First-principles data

crystal  space group  method  result  experimental value
CaHSBr  P63mc  derived from G0W0 with the Bethe-Salpeter equation (from r²SCAN)  computed optical bandgap mismatch relative to a target of 3.9 eV 1.84 eV  -
NH4Se2Br3  C2  r²SCAN+D4  ρ_calc 2.92 g/cm³; formation energy with respect to competing phases 49 meV atom⁻¹  -
Na2Mg(CO3)2  R-3  r²SCAN+rVV10  ρ_calc 2.81 g/cm³; formation energy with respect to competing phases -9 meV atom⁻¹; cohesive energy 5.40 eV per atom  density = 2.729 g/cm³ (288 K)
ScMgNi4  F-43m  r²SCAN  enthalpy of formation -0.4 eV per atom  -
NaCoSnO4  P3  r²SCAN  net magnetization 0.0 μB per atom  -
TmNi4B  P6/mmm  GGA-PBE  modulus of rigidity 79.3 GPa; Young's modulus 205 GPa  -
BaPb3  Pm-3m  r²SCAN  net magnetization 0.0 μB per atom  -
NbIrSi  Pnma  r²SCAN  ρ_calc 11.72 g/cm³; formation energy with respect to competing phases -211 meV atom⁻¹; cohesive energy 7.01 eV per atom; total density of states (TDOS) at EF 0.19 per eV per atom  -
AgCuCl2  I-42d  GGA-PBE  computed smallest direct gap 0.31 eV  -
Li3AuC4  C2/m  r²SCAN  ρ_calc 3.93 g/cm³; formation energy with respect to competing phases 298 meV atom⁻¹; cohesive energy 4.73 eV per atom  -
Sr2ZnZrO5  Ima2  r²SCAN  ρ_calc 5.19 g/cm³; formation energy with respect to competing phases 35 meV atom⁻¹; cohesive energy 5.77 eV per atom  -
Re3Fe  P63/mmc  r²SCAN  ρ_calc 18.44 g/cm³; formation energy with respect to competing phases 75 meV atom⁻¹; cohesive energy 6.75 eV per atom; total density of states (TDOS) at EF 0.83 per eV per atom  -
Be2TiO4  R-3  HSE  computed Eg 5.7 eV  -
La5Ir2Sn  I4/mcm  GGA-PBE  ρ_calc 8.45 g/cm³; formation energy with respect to competing phases -20 meV atom⁻¹; cohesive energy 5.57 eV per atom; total density of states (TDOS) at EF 0.98 per eV per atom  -
MnBe5  P-3m1  r²SCAN  bulk modulus B 118 GPa  -
SnBr2  Pnma  DD-r²SCANH with spin-orbit coupling  computed Eg 3.6 eV  band gap = 3.4 eV (powder, 300 K, diffuse reflectance)